DFT results

AgGaBr2I2 (space group P1)
functional: GGA-PBEsol
V/N: 36 Å³/atom

VIr₇ (space group #225)
functional: GGA-PBEsol
V/N: 14 Å³/atom

orthorhombic silicon disulfide, -2.25% uniaxial strain parallel to [010]
functional: optB88-vdW
V/N: 24 Å³/atom
expt.: unstrained SiS2 (Ibam): volume = 24.65 Å³/atom (diffraction)

SrNiF₆ (space group #166)
functional: r²SCAN
V/N: 12 Å³/atom
expt.: volume = 12.02 Å³/atom (diffraction)